When CuAlSe2 (I-42d) is measured, the volume is 21.54 Å³/atom (diffraction). r2SCAN gives CuAlSe2 [R3m] an average volume per atom of 21.8 Å^3/atom.
GFN1-xTB (tight binding) predicts that SbB3N4 [Cm] has an average volume per atom of 9.3 Å^3/atom.
r2SCAN gives Sc4CaSrO8 [Amm2] an average volume per atom of 12.3 Å^3/atom.
PBEsol gives Al4InAs4Sb [I-4m2] an elastic modulus C13 of 49.21 GPa, an elastic modulus C33 of 93.11 GPa, an elastic modulus C44 of 43.30 GPa, a ν_VRH of 0.277, a Vickers hardness predicted by an empirical model of 5.088 GPa and a longitudinal wave velocity of the polycrystalline aggregate of 5.068 km s⁻¹.